Calculated properties

## TiW (space group Pm-3m), +1.2% uniaxial strain along [111]
PBE results
remark: without LO-TO splitting
highest Γ-point phonon frequency: 239 cm-1

## lanthanum iron aluminum oxide La2FeAlO6 (space group P4/mmm, No. 123)
LDA results
mass per unit volume: 7.244 g/cm^3
nearest-neighbor distance averaged over all atoms: 2.019 Å
cell length a: 5.304 Å
lattice constant c: 3.721 Å
mean bond length between the Fe site and its 6 nearest neighbours: 1.877 Å

## lanthanum scandium aluminum oxide La2ScAlO6 (space group P4/mmm, No. 123), under an applied pressure of 4.5 GPa
LDA results
ΔV/V0: -2.119 %

## intermetallic CuNi3In2 (space group P-6m2, No. 187), (0001) plane strained biaxially by +0.5%
PBEsol results
remark: doubtful
(0001) out-of-plane strain: -0.270 %

## AuRbC2N2 (space group R-3, No. 148)
PBE0@PBE results
theoretical band-gap energy: 5.07 eV

## BaLuPI2 (space group P-6m2, No. 187), under an applied pressure of 6 GPa
HSE06 results
theoretical direct band gap: 1.262 eV

## Ge3Si8C (space group Cm, No. 8), uniaxial strain ε = -4.5% along [100]
LDA+SOC results
theoretical band-gap energy: 0.00 eV

## Ga2AsCl (space group P-6m2, No. 187), fixed Ga2PCl cell
LDA results
D(E) averaged from about 0.2 eV below to about 0.2 eV above EF: 0.350 states/eV per atom

## intermetallic CoAg3Cu2Sn6 (space group P-3m1, No. 164), uniaxial strain ε = +1% along [11-20]
PBEsol results
D(E) averaged from about 0.4 eV below to about 0.4 eV above EF: 0.458 states/eV per atom
ΔE vs. the undeformed cell: 0.264 meV/atom
longitudinal stress in uniaxial tension (+) or compression (−): 0.489 GPa

## 4H-Ge (space group P63/mmc, No. 194), strained +1.12% in shear between [1-100] and [0001]
PBEsol results
remark: without LO-TO splitting
highest Γ-point phonon frequency: 290 cm-1
measured: unstrained Ge (diamond cubic, Fd-3m): highest zone-centre phonon 300.5 cm⁻¹ (300 K, micro-Raman spectroscopy)

## sodium scandium fluoride NaScF4 (space group R-3m, No. 166)
LDA results
E_form: -3.77 eV per atom

## aluminum phosphide AlP (space group F-43m, No. 216), fixed AlAs cell
PBE results
ε∞ (isotropic average): 8.584
static refractive index n(0) averaged over directions: 2.930
Δn (ne − no): 0.000
measured: unstrained AlP (F-43m): electronic permittivity 7.54; unstrained AlP (zincblende, F-43m): refractive index 3 (at 500 nm)